{"compound": "Hf3ZrS8", "space_group": "P2/m", "method": "hybrid DFT (HSE06)", "density [g/cm3]": 5.532, "mean nearest-neighbor separation [Å]": 2.507, "cell parameter a [Å]": 6.223, "cell length b [Å]": 3.686, "lattice parameter c [Å]": 11.56, "conventional unit cell angle β [°]": 90.03}
{"compound": "In4BSb5", "space_group": "R3m, No. 160", "method": "DFT-PBEsol", "density [g/cm3]": 5.735, "mean nearest-neighbor separation [Å]": 2.656, "cell parameter a [Å]": 4.437, "lattice parameter c [Å]": 54.97, "⟨dNN⟩ (B site, 4-fold coordination) [Å]": 2.543}
{"compound": "Te3Se5O18", "space_group": "R3, No. 146", "method": "r2SCAN+D3(BJ)", "density [g/cm3]": 5.296, "mean nearest-neighbor separation [Å]": 1.785, "cell parameter a [Å]": 9.057, "lattice parameter c [Å]": 14.11, "average distance from Te to its 4 nearest neighbors [Å]": 1.995, "average distance from Se to its 4 nearest neighbors [Å]": 1.828}
{"compound": "L21 HfNi2Sn", "method": "DFT (r2SCAN)", "density [g/cm3]": 11.40, "mean nearest-neighbor separation [Å]": 2.696, "cell parameter a [Å]": 6.227, "⟨dNN⟩ (Hf site, 8-fold coordination) [Å]": 2.696, "experiment": "density = 11.35 g/cm³ (AlCu2Mn type, powder, X-ray density), a = 6.24 Å (diffraction)"}
{"compound": "Ga4Br3Cl", "space_group": "Cm, No. 8", "method": "rVV10", "density [g/cm3]": 3.938, "mean nearest-neighbor separation [Å]": 2.532, "cell parameter a [Å]": 7.788, "cell length b [Å]": 9.498, "lattice parameter c [Å]": 6.617, "conventional unit cell angle β [°]": 107.3}
{"compound": "Au2In3", "space_group": "P-3m1, No. 164", "method": "DFT (r2SCAN)", "density [g/cm3]": 10.55, "mean nearest-neighbor separation [Å]": 2.811, "cell parameter a [Å]": 4.568, "lattice parameter c [Å]": 6.430, "⟨dNN⟩ (Au site, 11-fold coordination) [Å]": 3.168}
{"compound": "La2Pd2SnAs", "space_group": "P-6m2", "method": "DFT (r2SCAN)", "density [g/cm3]": 7.767, "mean nearest-neighbor separation [Å]": 2.814, "cell parameter a [Å]": 4.495, "lattice parameter c [Å]": 8.360, "⟨dNN⟩ (Sn site, 3-fold coordination) [Å]": 2.595}
{"compound": "Pd7Cd", "space_group": "Fm-3m, No. 225", "system": "-1.2% [110] uniaxial strain", "method": "DFT (r2SCAN)", "density [g/cm3]": 11.63, "mean nearest-neighbor separation [Å]": 2.756, "smallest first-neighbour distance of palladium [Å]": 2.756, "maximum first-shell bond length around palladium [Å]": 2.794, "average transverse strain [%]": 0.442}
{"compound": "Be4IrTl", "space_group": "F-43m", "method": "DFT (r2SCAN)", "density [g/cm3]": 10.77, "mean nearest-neighbor separation [Å]": 2.385, "cell parameter a [Å]": 6.437, "⟨dNN⟩ (Tl site, 16-fold coordination) [Å]": 2.701}
{"compound": "Pt2Rh", "space_group": "P-3m1, No. 164", "method": "DFT (r2SCAN)", "density [g/cm3]": 18.45, "mean nearest-neighbor separation [Å]": 2.722, "cell parameter a [Å]": 2.758, "lattice parameter c [Å]": 6.735, "⟨dNN⟩ (Rh site, 12-fold coordination) [Å]": 2.740}
{"compound": "YScO2S", "space_group": "P4mm", "method": "DFT (r2SCAN)", "density [g/cm3]": 3.845, "mean nearest-neighbor separation [Å]": 2.188, "cell parameter a [Å]": 3.827, "lattice parameter c [Å]": 5.837, "⟨dNN⟩ (Sc site, 4-fold coordination) [Å]": 2.051}
{"compound": "SrZnO2", "space_group": "Cmcm", "method": "hybrid DFT (HSE06)", "density [g/cm3]": 5.509, "mean nearest-neighbor separation [Å]": 2.128, "cell parameter a [Å]": 3.350, "cell length b [Å]": 11.42, "lattice parameter c [Å]": 5.828, "⟨dNN⟩ (Sr site, 6-fold coordination) [Å]": 2.593}
{"compound": "alpha-Ga2O3", "space_group": "R-3c, No. 167", "method": "DFT (r2SCAN)", "density [g/cm3]": 6.457, "mean nearest-neighbor separation [Å]": 1.925, "cell parameter a [Å]": 4.985, "lattice parameter c [Å]": 13.44, "shortest interatomic distance involving Ga [Å]": 1.925, "experiment": "density = 6.44 g/cm³ (alpha), a = 4.982, c = 13.439 Å (corundum)"}
{"compound": "Cs2Rb3KAt6", "space_group": "Cm, No. 8", "method": "hybrid DFT (HSE06)", "density [g/cm3]": 4.424, "mean nearest-neighbor separation [Å]": 3.801, "cell parameter a [Å]": 28.33, "cell length b [Å]": 5.435, "lattice parameter c [Å]": 9.415, "conventional unit cell angle β [°]": 109.4}
{"compound": "Ti6InBi", "space_group": "P-6m2, No. 187", "method": "DFT (r2SCAN)", "density [g/cm3]": 6.948, "mean nearest-neighbor separation [Å]": 2.911, "cell parameter a [Å]": 5.930, "lattice parameter c [Å]": 4.795, "average distance from In to its 12 nearest neighbors [Å]": 2.967, "average distance from Bi to its 12 nearest neighbors [Å]": 2.969}
{"compound": "Pd5Al3", "space_group": "Cmmm", "method": "DFT-PBEsol", "density [g/cm3]": 9.012, "mean nearest-neighbor separation [Å]": 2.555, "cell parameter a [Å]": 6.936, "cell length b [Å]": 11.29, "lattice parameter c [Å]": 2.885, "average first-shell bond length around the Pd site [Å]": 2.788, "experiment": "Pd5Al3 (Pbam): density = 9.073 g/cm³ (X-ray)"}
{"compound": "NbTiC", "space_group": "Pmmn", "method": "DFT (r2SCAN)", "density [g/cm3]": 6.232, "mean nearest-neighbor separation [Å]": 2.133, "cell parameter a [Å]": 3.089, "cell length b [Å]": 4.253, "lattice parameter c [Å]": 6.198, "⟨dNN⟩ (Nb site, 2-fold coordination) [Å]": 2.163}
{"compound": "Mg2SnGeN4", "space_group": "Pc, No. 7", "method": "DFT (r2SCAN)", "density [g/cm3]": 4.798, "mean nearest-neighbor separation [Å]": 1.940, "cell parameter a [Å]": 5.328, "cell length b [Å]": 5.713, "lattice parameter c [Å]": 8.576, "conventional unit cell angle β [°]": 128.3}
{"compound": "RbH2SI", "space_group": "Pmma", "method": "DFT (r2SCAN)", "density [g/cm3]": 2.457, "mean nearest-neighbor separation [Å]": 2.075, "cell parameter a [Å]": 10.02, "cell length b [Å]": 5.194, "lattice parameter c [Å]": 6.401, "average distance from S to its 2 nearest neighbors [Å]": 1.354}
{"compound": "Ag4Cd2Si2SeS7", "space_group": "Pm", "method": "hybrid DFT (HSE06)", "density [g/cm3]": 4.603, "mean nearest-neighbor separation [Å]": 2.295, "cell parameter a [Å]": 6.652, "cell length b [Å]": 7.716, "lattice parameter c [Å]": 7.140, "conventional unit cell angle β [°]": 90.59}
{"compound": "CdIn2PbO6", "space_group": "R-3", "method": "DFT (r2SCAN)", "density [g/cm3]": 7.520, "mean nearest-neighbor separation [Å]": 2.137, "cell parameter a [Å]": 5.640, "lattice parameter c [Å]": 15.52, "⟨dNN⟩ (Pb site, 6-fold coordination) [Å]": 2.188}
{"compound": "Cs2Au2TeSe5", "space_group": "C2", "method": "DFT (r2SCAN)", "density [g/cm3]": 5.737, "mean nearest-neighbor separation [Å]": 2.670, "cell parameter a [Å]": 6.731, "cell length b [Å]": 13.73, "lattice parameter c [Å]": 7.819, "conventional unit cell angle β [°]": 108.8}
{"compound": "La2Al2Se3S", "space_group": "Pm, No. 6", "method": "hybrid DFT (HSE06)", "density [g/cm3]": 5.311, "mean nearest-neighbor separation [Å]": 2.663, "cell parameter a [Å]": 5.913, "cell length b [Å]": 4.101, "lattice parameter c [Å]": 7.745, "conventional unit cell angle β [°]": 90.03}
{"compound": "BaSr3Bi2O", "space_group": "Immm, No. 71", "method": "hybrid DFT (HSE06)", "density [g/cm3]": 5.934, "mean nearest-neighbor separation [Å]": 2.922, "cell parameter a [Å]": 5.077, "cell length b [Å]": 5.157, "lattice parameter c [Å]": 17.83, "mean nearest-neighbour distance of Ba [Å]": 2.579}
{"compound": "YScCS", "space_group": "P63mc, No. 186", "method": "DFT-PBEsol", "density [g/cm3]": 4.419, "mean nearest-neighbor separation [Å]": 2.463, "cell parameter a [Å]": 3.543, "lattice parameter c [Å]": 12.30, "⟨dNN⟩ (S site, 6-fold coordination) [Å]": 2.725}
{"compound": "CsAgO2", "space_group": "C2/c, No. 15", "method": "hybrid DFT (HSE06)", "density [g/cm3]": 4.540, "mean nearest-neighbor separation [Å]": 2.243, "cell parameter a [Å]": 7.210, "cell length b [Å]": 9.975, "lattice parameter c [Å]": 5.835, "conventional unit cell angle β [°]": 108.0}
{"compound": "LaInO3", "space_group": "P21/m, No. 11", "method": "DFT-PBEsol", "density [g/cm3]": 6.235, "mean nearest-neighbor separation [Å]": 2.134, "cell parameter a [Å]": 6.115, "cell length b [Å]": 4.093, "lattice parameter c [Å]": 6.655, "conventional unit cell angle β [°]": 105.2}
{"compound": "Cd5Be3Se4Te4", "space_group": "R3m", "method": "DFT-PBEsol", "density [g/cm3]": 5.529, "mean nearest-neighbor separation [Å]": 2.512, "cell parameter a [Å]": 4.184, "lattice parameter c [Å]": 84.13, "⟨dNN⟩ (Be site, 4-fold coordination) [Å]": 2.456}
{"compound": "Sc3Os3Ge2Si", "space_group": "P-62m, No. 189", "method": "DFT (r2SCAN)", "density [g/cm3]": 10.34, "mean nearest-neighbor separation [Å]": 2.570, "cell parameter a [Å]": 6.965, "lattice parameter c [Å]": 3.359, "⟨dNN⟩ (Os site, 12-fold coordination) [Å]": 2.827}
{"compound": "Sn2PbGe3Te6", "space_group": "P1, No. 1", "method": "DFT-PBEsol", "density [g/cm3]": 6.783, "mean nearest-neighbor separation [Å]": 2.902, "cell parameter a [Å]": 7.495, "cell length b [Å]": 7.545, "lattice parameter c [Å]": 7.557, "average distance from Ge to its 6 nearest neighbors [Å]": 3.026}
{"compound": "Cs3WO3F3", "space_group": "R3, No. 146", "method": "DFT-PBEsol", "density [g/cm3]": 5.389, "mean nearest-neighbor separation [Å]": 2.230, "cell parameter a [Å]": 6.697, "lattice parameter c [Å]": 16.36, "average distance from Cs to its 6 nearest neighbors [Å]": 3.018}
{"compound": "ZrAgZn2", "space_group": "F-43m, No. 216", "method": "DFT (r2SCAN)", "density [g/cm3]": 8.138, "mean nearest-neighbor separation [Å]": 2.796, "cell parameter a [Å]": 6.457, "⟨dNN⟩ (Zr site, 8-fold coordination) [Å]": 2.796}